[r²SCAN] Hf3VO8 (Immm): average distance between Hf and its 6 nearest neighbours = 2.080 Å
[LAK] NaAu3TiS4 (P-43m): mean atomic volume = 24.5 Å3/atom
[r²SCAN] Au2In (I4/mmm): mean atomic volume = 19.4 Å3/atom
[HSE06] AuIn2Ga (R3m): electronic density of states near the Fermi level (within about 0.2 eV) = 0.304 states/eV per atom, average Fermi velocity = 12.30 10⁵ m/s
[r²SCAN] Ga2NAs (P3m1), +1% (11-20) biaxial strain: mean atomic volume = 16.8 Å3/atom
[PBEsol] TiBiTe2 (P-6m2): net magnetic moment μ = 0.04 μB per atom
[r²SCAN] Sr5Se4Te (Immm), uniaxial strain ∥ [001]: +2.4%: lowest q = 0 optical phonon frequency ν_opt (minus sign if imaginary) = 59.14 cm^-1, average electronic part of the relative permittivity = 4.817, long-wavelength index of refraction (isotropic average) = 2.195
[r²SCAN] MnNi5 (Cmmm), shear strain of +3.38% between the [100] and [010] directions (remark: without LO-TO splitting): ω_max(Γ) = 292 cm^-1
[r²SCAN] K2PdF6 (P-3m1): ε_s = 6.1
[r²SCAN+D3(BJ)] S (C222_1), +1.5% (001) biaxial strain: energy relative to the unstrained structure = 0.488 meV/atom, average in-plane stress (tensile positive) = 0.294 GPa
[r²SCAN] SrCuO2 (Cmcm), +2.4% shear strain between [010] and [001]: lowest q = 0 optical phonon frequency ν_opt (minus sign if imaginary) = 83.66 cm^-1
[HSE06] MgAg5 (F-43m): computed band gap E_g = 0.00 eV
[PBEsol] HfTiC2 (Pmmn): electronic density of states near the Fermi level (within about 0.2 eV) = 0.149 states/eV per atom, shear modulus (VRH average) = 181.1 GPa, Young's modulus (Voigt–Reuss–Hill average) = 438.8 GPa, Voigt-Reuss-Hill Poisson ratio ν_VRH = 0.212, longitudinal sound velocity v_l (polycrystalline) = 7.273 km s⁻¹, polycrystalline shear wave velocity = 4.398 km s⁻¹
[r²SCAN] ScYN2 (Cmmm): electron effective mass = 0.22 m_0
[HSE06] PbGe2Si2 (R3m), at the lattice parameters of SnGe2Si2: electronic density of states near the Fermi level (within about 0.2 eV) = 0.021 states/eV per atom
[GFN1-xTB (tight binding)] beta-Sn: mean atomic volume = 22.2 Å3/atom [measured: volume = 27.05 Å³/atom (diffraction)]
[r²SCAN] Be3HgS2Se2 (Fmm2): mean atomic volume = 18.3 Å3/atom
[HSE06+BSE] zincblende BeS (F-43m), uniaxial strain ∥ [110]: -1%: binding energy of the first direct exciton = 0.332 eV, lowest bright exciton energy = 6.364 eV, index of refraction at 589 nm (excitons included) = 2.499
[PBEsol] Zr2PdIrCu2In2 (P-4m2): electronic density of states near the Fermi level (within about 0.2 eV) = 0.547 states/eV per atom, shear modulus (VRH average) = 39.85 GPa, Young's modulus (Voigt–Reuss–Hill average) = 110.2 GPa, C11 = 236.8 GPa, C12 = 86.93 GPa, C13 = 143.9 GPa
[r²SCAN] SrZrSe2 (P6_3/mmc): electronic density of states near the Fermi level (within about 0.2 eV) = 0.220 states/eV per atom
[rVV10+SOC] HfVSe2Te2 (P-6m2): electronic density of states near the Fermi level (within about 0.2 eV) = 0.525 states/eV per atom, max. atomic spin moment m_s = 1.228 μB, maximum on-site orbital magnetic moment (absolute value) = 0.009 μB
[r²SCAN] Zr2TiNbGe2 (P-4m2): ρ = 7.063 g cm⁻³, average nearest-neighbor distance = 2.751 Å, cell length a = 3.826 Å, lattice parameter c = 7.526 Å, average Zr-site bond length (5 nearest neighbors) = 2.818 Å
[HSE06] Ba2CaAl2As4 (C2/m): computed lowest direct bandgap = 0.948 eV
[r²SCAN] Na6AsPS8 (Pm): highest Γ-point phonon frequency of the simulation cell = 549.0 cm^-1, alloy formation enthalpy from the Pmn21 parent compounds Na3AsS4 and Na3PS4 = 0.255 meV/atom